Simulation summary

Q: What does optB88-vdW give for D1a WNi<sub>4</sub> (+2% uniaxial strain along [100], other dimensions held)?
A: The density of states within about 0.2 eV of the Fermi energy is 0.922 states/eV per atom.

Q: What does HSE06+D3(BJ) give for 2H-NbS<sub>2</sub> (+2.25% shear strain between [1-100] and [0001])?
A: The calculated band gap is 0.00 eV.
In experiments on unstrained NbS2 (P63/mmc), the band gap is 0 eV (a metal, no gap).

Task: estimate the PBEsol result for 2H-Si<sub>0.5</sub>Ge<sub>0.5</sub> (at 4 GPa).
Answer: calculated E<sub>g</sub>^dir 0.532 eV

Task: estimate the PBEsol result for α-NiS (P6<sub>3</sub>/mmc) (remark: without LO-TO splitting).
Answer: highest-frequency Γ mode without LO–TO splitting 290 1/cm
In the lab, NiS (R3m) shows a highest zone-centre phonon of 370 cm⁻¹ (Raman).

Q: What does PET-OMAD-S (machine-learned potential) give for WHfTaC<sub>3</sub> (Imm2)?
A: The lowest optical phonon frequency at Γ (imaginary shown as negative) is 62.50 1/cm.

Task: estimate the r²SCAN result for Cu<sub>3</sub>AsS<sub>4</sub> (P-43m).
Answer: lattice parameter a 5.259 Å, D<sub>calc</sub> 4.496 g/cc and ⟨d<sub>NN</sub>⟩ 2.274 Å
In the lab, Cu3AsS4 (enargite, Pmn21) shows a density of 4.45 g/cm³ (natural mineral).

Task: estimate the PBE0 result for zinc-blende BP (-2% uniaxial strain along [110]).
Answer: calculated E<sub>g</sub>^dir 4.724 eV, E<sub>strain</sub> 6.293 meV atom⁻¹ and uniaxial stress σ (positive in tension) -8.637 GPa
In experiments on BP (F-43m), the smallest direct gap is 4.25 eV (film, photo- and electroreflectance).

Task: estimate the HSE06 result for Be<sub>2</sub>SnGeP<sub>4</sub> (I-4).
Answer: heat of formation -0.31 eV/atom